Calculations on ordered Cd0.75Hg0.25S0.25Te0.75 (P3m1, trigonal) with PBEsol yield a mean atomic volume of 32 Å^3/atom. Calculations on Y2AgAuTe (P-6m2) (at 3 GPa) with r2SCAN yield a mean atomic volume of 26 Å^3/atom. Calculations on ordered InP0.25As0.75 (I-42m, tetragonal) with WC yield a mean atomic volume of 28 Å^3/atom. With MS-B86bl, we obtain for CdPbCaO2ICl (Cm, monoclinic) a mean atomic volume of 25 Å^3/atom. With HSEsol, we obtain for ZnSn2PbS4 (Cm, monoclinic) (-3% (100) biaxial strain) a mean atomic volume of 24 Å^3/atom. With r2SCAN, we obtain for HgPb2SSe2 (P3m1, trigonal) a mean atomic volume of 34 Å^3/atom. With HSE06, we obtain for cubic perovskite NbBaO3 (Pm-3m, cubic) a mean atomic volume of 14 Å^3/atom. When it is measured, the volume is 13.18 Å³/atom (diffraction). Calculations on In4NP2Sb (P3m1, trigonal) with PET-OMat-S (machine-learned potential) yield a mean atomic volume of 26 Å^3/atom. Calculations on Pt2MgSrSi2 (P-3m1, trigonal) with PBEsol yield a mean atomic volume of 19 Å^3/atom. Calculations on TiPtCuAl (F-43m) with MACE-MPA-0 (machine-learned potential) yield a mean atomic volume of 15 Å^3/atom. Calculations on HfRhPdAg (Pmmm) with HSE06 yield a mean atomic volume of 16 Å^3/atom. Calculations on YZr2Au (P4mm) with MACE-MPA-0 (machine-learned potential) yield a mean atomic volume of 24 Å^3/atom. With PBEsol, we obtain for Cu5Ta (P-62m, hexagonal) a mean atomic volume of 12 Å^3/atom. With rMS-RPBEl, we obtain for MgZnO2 (P4/nmm) (at 4 GPa) a mean atomic volume of 10 Å^3/atom. With AM05, we obtain for Ca3NSb (Pm-3m, cubic) (1.5 GPa) a mean atomic volume of 22 Å^3/atom. Experiment gives Ca3NSb (Pm-3m) at ambient pressure a volume of 22.87 Å³/atom (diffraction). With r2SCAN, we obtain for Cd2CaK2Te4 (C2/m, monoclinic) a mean atomic volume of 35 Å^3/atom. With HSE06, we obtain for LuLa3S6 (P3m1, trigonal) a mean atomic volume of 26 Å^3/atom. Calculations on Cr8MgGa (P-1) with PBEsol yield a mean atomic volume of 12 Å^3/atom. Calculations on V3Ta2 (Fmmm, orthorhombic) (12 GPa) with rev-vdW-DF2 yield a mean atomic volume of 14 Å^3/atom. With HSE06, we obtain for Fe2LiIO6 (R3, rhombohedral) a mean atomic volume of 12 Å^3/atom. Calculations on Mg3Cu2Ag3 (P-62m) with AM05 yield a mean atomic volume of 16 Å^3/atom. Calculations on NbWO4 (P2/m) with BEEF-vdW yield a mean atomic volume of 13 Å^3/atom. Calculations on In2Al2GaBAs6 (Cm, monoclinic) with r2SCANh+SOC yield a mean atomic volume of 23 Å^3/atom. With PBEsol, we obtain for BiLaRa2O6 (R-3, rhombohedral) a mean atomic volume of 17 Å^3/atom.